Crystal	Space group	System	Functional	Remark	Result	measured
Ti3MnFe2	P4/mmm	at 2 GPa	PET-OMat-S (machine-learned potential)	without LO-TO splitting	ω<sub>max</sub>(Γ) 363 1/cm	-
Mo<sub>3</sub>V<sub>2</sub>Nb<sub>4</sub>	P-3m1, No. 164	-	MACE-MPA-0 (machine-learned potential)	without LO-TO splitting	ω<sub>max</sub>(Γ) 241 1/cm	-
Ni2CuIn	I4/mmm	-	PET-OMat-S (machine-learned potential)	-	lowest zone-center optical phonon frequency (negative if imaginary) 144.0 1/cm	-
Ga<sub>6</sub>Cu<sub>2</sub>YLa	Amm2, No. 38	-	r²SCAN	-	ρ 7.004 g/cc; average nearest-neighbor distance 2.540 Å; lattice parameter a 5.931 Å; unit-cell parameter b 5.915 Å; cell length c 10.45 Å; average distance from the Ga site to its first coordination shell 2.418 Å	-
AgBaSb	P-6m2, No. 187	-	r²SCAN	-	atomic volume 32 Å3/atom	AgBaSb (P63/mmc): volume 30.99 Å³/atom (diffraction)
InGaOs	I4mm, No. 107	-	PBEsol	-	enthalpy of formation 0.1 eV/atom	-
Cd<sub>5</sub>MgS<sub>6</sub>	R3, No. 146	-	OFR2	-	atomic volume 24 Å3/atom	-
Cu3In2Ge	P6/mmm	-	HSE06	-	enthalpy of formation 0.0 eV/atom	-
RhSrGeSi<sub>2</sub>	I4mm, No. 107	-	r²SCAN	-	atomic volume 19 Å3/atom	-
NbScP<sub>2</sub>	R-3m, No. 166	-	HSE06	-	enthalpy of formation -1.2 eV/atom	-
antifluorite Na<sub>2</sub>O	-	-	LDA	-	calculated bandgap 2.2 eV	-
GaZnAgSe<sub>3</sub>	Cm, No. 8	-	HSE06	-	calculated min. direct gap 1.109 eV	-
rhombohedral β-CuCNS	-	+2% [11-20] uniaxial strain	HSE06	-	calculated bandgap 3.4 eV	unstrained CuCNS (beta, hexagonal (rhombohedral), R3m): band gap 3.6 eV (powder, UV-visible absorption)
In3AlAs3Sb	Pmm2	-	CHGNet 0.3.0 (machine-learned potential)	without LO-TO splitting	ω<sub>max</sub>(Γ) 239 1/cm	-
Ag<sub>2</sub>RuSc<sub>3</sub>	P4/mmm, No. 123	-	vdW-DF2	-	enthalpy of formation -0.5 eV/atom	-
Pb2CdS3	Immm	+4.5% biaxial strain in the (001) plane, other dimensions held	PBEsol	without LO-TO splitting	ω<sub>max</sub>(Γ) 212 1/cm	-